DFT results

| formula | space group | case | theory | remark | result | lab value |
|---|---|---|---|---|---|---|
| Zn2InN | Cmcm, no. 63 | - | revPBE | - | ΔEf 0.1 eV/atom | - |
| BiSbSe3 | - | 2D form, in-plane εxx = εyy = +1.2% | DFT-LDA | doubtful | electron affinity χ 5.4 eV | - |
| SbSI | P21/m | -0.5% uniaxial strain along [100] | PBE+D3(BJ) | - | total energy per atom referenced to zero strain 0.079 meV atom⁻¹; applied uniaxial stress (σ > 0 for tension) -0.145 GPa | - |
| MgB2F8 | P-3m1, no. 164 | - | SevenNet-0+D3(BJ) (machine-learned potential) | - | C44 23.93 GPa; polycrystalline Poisson's ratio ν (Hill average) 0.205 | - |
| SrCd2Sb2 | P-3m1, no. 164 | - | PET-OMat-S (machine-learned potential) | - | average volume per atom 32 Å3/atom | volume = 30.04 Å³/atom (diffraction) |
| ZrSnSe4 | P-4m2 | - | DFT (PBEsol) | - | mean density of states in a window of roughly ±0.2 eV centred on EF 0.211 states/eV per atom | - |
| CuCdS2 | P-4m2, no. 115 | - | DFT (PBE) | - | average volume per atom 22 Å3/atom | - |
| cubic perovskite PbSnO3 | Pm-3m | started as Pmmm | MACE-MPA-0 (machine-learned potential) | - | average volume per atom 14 Å3/atom | PbSnO3 (Fd-3m): volume = 15.39 Å³/atom (diffraction) |
| TaNb5As2P4 | Imm2, no. 44 | (001) biaxial strain, ε∥ = +1%, ε⊥ = 0 | DFT (PBEsol) | - | avg. NN distance rNN 2.547 Å; shortest center-to-vertex distance in the Nb coordination polyhedron 2.524 Å; longest Nb–X distance (X = first-shell neighbor) 2.614 Å | - |
| corundum V2O3 | - | - | rSCAN | - | magnetic moment per atom 0.5 μB/atom | - |
| Ge4OS3 | Pm, no. 6 | - | GW (G₀W₀@PBE) | - | calculated band gap 1.3 eV | - |
| TiMoS2Se2 | P3m1, no. 156 | -0.5% [1-100] uniaxial strain | PBE+D3(BJ) | - | total energy per atom referenced to zero strain 0.246 meV atom⁻¹; applied uniaxial stress (σ > 0 for tension) -0.731 GPa | - |
| K2Ni2Ta4O13 | C2/m, no. 12 | - | r2SCAN meta-GGA | - | magnetic moment per atom 0.2 μB/atom | - |
| K4PbCS | R3m, no. 160 | - | r2SCAN meta-GGA | doubtful: it includes the strain energy of another functional's geometry | ΔEf -0.1 eV/atom | - |
| BaCaTi2O6 | P4/mmm, no. 123 | - | DFT (PBEsol) | - | electron band mass 0.55 m_e | - |
| TiTe2 | - | 2D form | DFT (PBEsol) | - | mean density of states in a window of roughly ±0.2 eV centred on EF 0.465 states/eV per atom | - |
| dhcp Al | P6_3/mmc, no. 194 | - | DFT (PBE) | - | ρ 2.703 g/cm^3; avg. NN distance rNN 2.852 Å; unit cell dimension a 2.852 Å; c-axis length 9.412 Å; average distance from the Al site to its 12 nearest neighbors 2.862 Å | Al (fcc, Fm-3m): density = 2690 kg/m³, or 2.69 g/cm³ |
| ZrCrN2 | P-6, no. 174 | in the ZrWN2 lattice | DFT (PBEsol) | - | magnetic moment per atom 0.1 μB/atom | - |
| SrInGa | Pnma | - | MACE-MPA-0 (machine-learned potential) | - | average volume per atom 27 Å3/atom | - |
| ZrNbN2 | P-6m2 | +1.5% biaxial strain in the (0001) plane | DFT-LDA | - | mean density of states in a window of roughly ±0.2 eV centred on EF 0.426 states/eV per atom; average Fermi velocity 4.235 10⁵ m/s; total energy per atom referenced to zero strain 9.533 meV atom⁻¹; mean in-plane normal stress in the tension-positive convention 9.439 GPa | - |
| AlCu2InO4 | P-3m1, no. 164 | - | r²SCAN+D3(BJ) | - | C33 479.3 GPa; C44 26.16 GPa; polycrystalline Poisson's ratio ν (Hill average) 0.353; longitudinal sound speed in the polycrystalline material 6.235 km/s; polycrystalline transverse sound velocity 2.970 km/s; Debye temperature derived from elastic moduli 439.1 K | - |
| Bi2O2Se | I4/mmm, no. 139 | biaxial ε∥ = +1.6%, (001) plane | MACE-MPA-0 (machine-learned potential) | - | total energy per atom referenced to zero strain 5.464 meV atom⁻¹; mean in-plane normal stress in the tension-positive convention 2.829 GPa | - |
| SrBrI | - | 2D form | MACE-MPA-0 (machine-learned potential) | without LO-TO splitting | top zone-centre optical mode 143 1/cm | - |
| SiGeC14 | Imm2, no. 44 | biaxial ε∥ = -1.5%, (001) plane | DFT (PBE) | doubtful | total energy per atom referenced to zero strain 8.265 meV atom⁻¹ | - |